1. alpha-quartz-type BeF2 (10-11) surface: DFT-r2SCAN valence band maximum below the vacuum level 9.35 eV
2. Ga2SbP (110) surface (space group I-42d, tetragonal): DFT-r2SCAN valence band maximum below the vacuum level 5.10 eV
3. CaGeO3 perovskite (120) surface (space group Pnma, orthorhombic): DFT-r2SCAN valence band maximum below the vacuum level 6.84 eV
4. Ga2FeSe4 (0001) surface (space group P-3m1, trigonal): r2SCAN+rVV10 valence band maximum below the vacuum level 4.54 eV
5. CdO (0001) surface (space group P63/mmc, hexagonal): DFT-r2SCAN valence band maximum below the vacuum level 5.33 eV
6. As2OSe2 (10-1) surface (space group P-1, triclinic): r2SCAN+rVV10 valence band maximum below the vacuum level 5.60 eV
7. wurtzite CdSe (10-10) surface: r2SCAN+rVV10 valence band maximum below the vacuum level 5.97 eV [expt.: CdSe (P63mc): ionisation energy = 6.62 eV (photoemission)]
8. Ta2RuO7F (100) surface (space group Cmmm, orthorhombic): DFT-r2SCAN valence band maximum below the vacuum level 6.91 eV
9. BaLi2GeTe4 (100) surface (space group I-42m, tetragonal): DFT-r2SCAN valence band maximum below the vacuum level 5.73 eV
10. calcite-type InBO3 (10-14) surface: DFT-r2SCAN valence band maximum below the vacuum level 7.12 eV
11. Ta4SrO11 (11-20) surface (space group P6322, hexagonal): DFT-r2SCAN valence band maximum below the vacuum level 7.07 eV
12. Ba2AsCl (0001) surface (space group R-3m, rhombohedral): DFT-r2SCAN valence band maximum below the vacuum level 3.81 eV